- Mg2Pb3Se3S2 in Imm2, -0.75% uniaxial strain along [100]: hybrid DFT (HSE06) calculated direct band gap 1.391 eV, strain energy per atom 0.361 meV/atom, stress along the uniaxial loading direction (positive for tension) -0.600 GPa
- Rb2SBr4 in I4/mmm: AM05 calculated direct band gap 1.988 eV
- Ag3SO4F in P-43m, -3.6% biaxial strain in the (001) plane, other dimensions held: PBEsol+D3(BJ) calculated direct band gap 1.703 eV
- CaZrSiGeO7 in P1: HSEsol calculated direct band gap 6.373 eV
- RbSc2TlSe4 in P-6m2, on the lattice of RbY2TlSe4: HSE12s calculated direct band gap 2.741 eV, direction-averaged hole mass mh (harmonic mean) 0.684 m₀
- C8H18N2O4 in C2/m: GW (G₀W₀@r2SCAN) calculated direct band gap 8.398 eV
- PbCu2TiS4 in I222, at 3 GPa: evGW@r2SCAN calculated direct band gap 1.067 eV
- Na2Li2MgZnTe4 in Cm, +3.6% uniaxial strain along [010]: hybrid DFT (HSE06) calculated direct band gap 1.864 eV, direction-averaged hole mass mh (harmonic mean) 0.543 m₀, strain energy per atom 4.574 meV/atom, stress along the uniaxial loading direction (positive for tension) 1.476 GPa
- Sr3Pb5O8 in I4mm: DFT (PBEsol) calculated direct band gap 2.138 eV
- Be2Cd3SSe4 in I-4m2, -1.5% biaxial strain in the (001) plane: hybrid DFT (HSE06) calculated direct band gap 1.944 eV, strain energy per atom 2.694 meV/atom, average in-plane normal stress (+ tensile, − compressive) -1.163 GPa
- α-CF4: HLE17 calculated direct band gap 11.47 eV
- N in C2/c, at 2 GPa: HSE06+D3 calculated direct band gap 9.458 eV, direction-averaged hole mass mh (harmonic mean) 3.714 m₀ [measured: N2 (Pa-3): optical gap 8.5 eV (film, 6 K, VUV absorption)]
- Na3Ag3As2 in R-3m, +2.4% uniaxial strain along [1-100]: hybrid DFT (HSE06) calculated direct band gap 1.081 eV, strain energy per atom 1.031 meV/atom, stress along the uniaxial loading direction (positive for tension) 0.583 GPa
- Sr2GeS3 in C2/c: hybrid DFT (HSE06) calculated direct band gap 3.220 eV, median photon energy of the optical transitions 5.622 eV
- La2YAlO6 in I4/m: hybrid DFT (HSE06) calculated direct band gap 4.850 eV
- C4H20B4Cl2N2O6 in P-1, +2.4% uniaxial strain along [010], other dimensions held: rMS-RPBEl calculated direct band gap 4.284 eV